Calculated properties

Tl2CdGeTe4 in #121 by r2SCAN → V/N 32.9 Å³/atom [expt.: volume 31.08 Å³/atom (175 K, diffraction)]